Q: What does PBE give for CuInSSe in Cc, monoclinic?
A: The enthalpy of formation is -0.47 eV/atom.

Task: estimate the LDA result for MnP-type PtGe in Pnma (remark: doubtful: it includes the strain energy of another functional's geometry).
Answer: enthalpy of formation -0.44 eV/atom
As measured, PtGe (Pnma) has a formation enthalpy of -90.79 kJ/mol (direct synthesis calorimetry).

Task: estimate the PBEsol result for TiTa in Cmmm, orthorhombic.
Answer: enthalpy of formation 0.06 eV/atom

Task: estimate the PBEsol result for ZrGeO₄ in P2₁/c, monoclinic.
Answer: enthalpy of formation -2.50 eV/atom

Task: estimate the PBEsol result for Ba4Mg2P3Cl3 in C2/m.
Answer: enthalpy of formation -1.36 eV/atom

Task: estimate the SevenNet-0 (machine-learned potential) result for ScBiSb₂Se₃Te₃ in Pm, monoclinic.
Answer: enthalpy of formation -0.54 eV/atom

Q: What does PET-MAD-S 1.6 (machine-learned potential) give for GaVSe₄ in I4̄, tetragonal?
A: The enthalpy of formation is -0.58 eV/atom.

Task: estimate the r²SCAN result for AuCuSn2 in P3m1.
Answer: enthalpy of formation -0.08 eV/atom